Computed values

- tetragonal B3N2P in I-4m2, under 10 GPa: GFN1-xTB (tight binding) calculated band gap 3.24 eV
- rhombohedral Sb2S2Se in R3m: M08-SO calculated band gap 2.36 eV; vs experiment: Sb2S2Se (alloy, Pnma): band gap 1.42 eV (film, optical transmission)
- hexagonal magnesium cyanamide in P6_3/mmc: HSE calculated band gap 4.99 eV
- SnSiC in P-3m1, -1.5% uniaxial strain along [1-100]: revTPSS calculated band gap 0.00 eV